DFT results

Q: What does HSE06 hybrid DFT give for Al2BAs3 (Imm2)?
A: The calculated smallest direct gap is 1.781 eV.

Q: What does PET-MAD-S 1.6 (machine-learned potential) give for PbCaF4 (I4_1/amd)?
A: The shear modulus (Hill average) is 29.45 GPa, the Young's modulus (Hill average) is 78.41 GPa, the elastic constant C11 is 127.9 GPa, the elastic constant C12 is 57.91 GPa, the elastic constant C13 is 51.53 GPa and the elastic constant C33 is 120.2 GPa.

Q: What does HSE06 hybrid DFT give for La4AlGa3 (Cm) (-2% biaxial strain in the (001) plane)?
A: The density of states within about 0.2 eV of the Fermi level is 0.656 states/eV per atom, the energy relative to the unstrained cell is 6.786 meV/atom and the mean in-plane stress, positive in tension is -1.758 GPa.

Q: What does r2SCAN meta-GGA give for Hf3MoC4 (Cmmm)?
A: The density is 11.91 g/cm³, the mean distance to the nearest neighbour is 2.260 Å, the lattice constant a is 6.466 Å, the lattice constant b is 9.103 Å, the lattice constant c is 3.219 Å and the mean distance from the Mo site to its 6 nearest neighbours is 2.244 Å.

Q: What does DFT (PBEsol) give for BaEu4La (P4/mmm)?
A: The elastic constant C13 is 12.92 GPa, the elastic constant C33 is 23.77 GPa, the elastic constant C44 is 15.32 GPa, the largest spin moment on one atom is 7.299 μB, the Poisson's ratio (Hill average) is 0.248 and the longitudinal speed of sound in a polycrystal is 2.183 km/s.

Task: estimate the r2SCAN meta-GGA result for VCu3 (Pm-3m) (on the lattice of VIr3) (remark: doubtful; without LO-TO splitting).
Answer: highest zone-center phonon frequency 217 cm-1

Q: What does MACE-MPA-0 (machine-learned potential) give for ZnHgC4N4Se3S (P1) (remark: doubtful: it relaxed to a cell whose proportions differ from the given one's by over 8%)?
A: The volume is 25 Å³/atom.

Q: What does r2SCAN meta-GGA give for Ba2RhTaO6 (Fm-3m)?
A: The volume is 13 Å³/atom.

Q: What does DFT (PBEsol) give for ZnIn6SiN8 (P-42m)?
A: The shear modulus (Hill average) is 61.02 GPa, the Young's modulus (Hill average) is 160.9 GPa, the elastic constant C11 is 197.1 GPa, the elastic constant C12 is 123.6 GPa, the elastic constant C13 is 123.7 GPa and the elastic constant C33 is 194.6 GPa.

Q: What does HSE06 hybrid DFT give for KGaSiSeS3 (P1)?
A: The density is 2.695 g/cm³, the mean distance to the nearest neighbour is 2.311 Å, the lattice constant a is 6.333 Å, the lattice constant b is 6.351 Å, the lattice constant c is 6.487 Å and the mean distance from the Si site to its 4 nearest neighbours is 2.176 Å.

Q: What does RPA@r2SCAN give for BaO2 (Immm)?
A: The formation energy is -2.1 eV/atom.
Measurements on BaO2 (I4/mmm) find a formation enthalpy of -629.7 kJ/mol, or -2.175 eV/atom (298 K).

Q: What does SOGGA give for Ba2SrIn2As2P2 (Cm)?
A: The volume is 28 Å³/atom.

Q: What does r2SCAN meta-GGA give for L12 NbRu3 (+1% uniaxial strain along [001])?
A: The volume is 15 Å³/atom.

Task: estimate the r2SCAN meta-GGA result for SnPbHf2O6 (R3m).
Answer: static dielectric constant 29

Q: What does r2SCAN meta-GGA give for La2SnSe (R-3m)?
A: The volume is 33 Å³/atom.

Q: What does PET-OMAD-S (machine-learned potential) give for alpha-quartz SiO2?
A: The volume is 13 Å³/atom.
In experiments on SiO2 (P3221), the volume is 12.56 Å³/atom (diffraction).